Simulation summary

[HSE06] rock-salt KBr (Fm-3m): calculated band gap = 5.60 eV [experimental value: band gap = 7.4 eV]
[HSE06] sodium hexachlorohafnate (P-31m): calculated band gap = 5.52 eV
[r2SCAN+rVV10] Cs2BiSe6 (R-3): calculated band gap = 0.00 eV
[HSE06] spinel MgRh2O4 (Fd-3m): calculated band gap = 3.10 eV
[HSE06] LiCuS (P6_3/mmc): calculated band gap = 2.15 eV [experimental value: LiCuS (phase not stated): optical gap = 2.0 eV (assuming indirect transition, sputtered film, optical transmission and reflection)]
[HSE06] β-cadmium diphosphide (P4_32_12): calculated band gap = 2.14 eV [experimental value: band gap = 2.02 eV (single crystal, 293 K)]
[HSE06] Ge(NH2)2 (P2_1): calculated band gap = 3.74 eV
[HSE06] NaLi2VO4 (Pmn2_1): calculated band gap = 5.72 eV
[HSE06] ordered Hg0.5Zn0.5I2 (C2/c): calculated band gap = 2.54 eV
[r2SCAN+rVV10] LiBaInAs2 (P2_1/c): calculated band gap = 1.19 eV
[r2SCAN] HfTiSi (I4/mmm): calculated band gap = 0.00 eV
[PBEsol] LiSr2Rh (Fm-3m): calculated band gap = 0.00 eV
[HSE06] Ba2TiPoO6 (R-3): calculated band gap = 3.36 eV
[HSE06] AgBiSeS (Pmn2_1): calculated band gap = 0.98 eV
[HSE06] Be2SiO4 (R-3): calculated band gap = 7.92 eV [experimental value: band gap = 8.5 eV (single crystal, 300 K, estimate from VUV reflection and luminescence excitation spectra)]
[HSE06] Ba4Hf3PoO12 (R-3): calculated band gap = 4.57 eV
[HSE06] Na2CdTe2 (Ibam): calculated band gap = 2.23 eV
[HSE06] RbK2InP2 (Ibam): calculated band gap = 1.42 eV
[PBEsol] Li3Ge2 (P4/mbm): calculated band gap = 0.00 eV
[HSE06] Tb4O3Cl6 (P-31m) (remark: 4f levels left out): calculated band gap = 5.76 eV
[evGW0] TaO(AsO4) (P4/n): calculated band gap = 6.42 eV
[HSE06] TlAlO2 (R32): calculated band gap = 3.40 eV
[HSE06] LiOH·H2O (C2/m): calculated band gap = 6.77 eV
[r2SCAN+rVV10] NaUO3F (R3m): calculated band gap = 2.34 eV
[r2SCAN] RhIr2PtAl4 (P4/mmm): calculated band gap = 0.00 eV
[HSE06] PbSi5O12 (C2/m): calculated band gap = 4.48 eV
[PBEsol] K3MgGa8 (I-4m2): calculated band gap = 0.00 eV
[HSE06] alpha-lithium antimonide: calculated band gap = 0.00 eV [experimental value: band gap = 1.0 eV (α, Na3As type, thermal gap, approximate)]
[DD-r2SCANH with spin-orbit coupling] HgAl2S4 (Fd-3m): calculated band gap = 2.60 eV
[HSE06] Ba3CaTi4O12 (P4mm): calculated band gap = 3.42 eV
[HSE06] ordered GeI1.5Cl0.5 (P3m1): calculated band gap = 2.28 eV
[HSE06] gamma′-gallium selenide: calculated band gap = 1.70 eV [experimental value: GaSe (phase not stated): band gap = 2.13 eV (0 K)]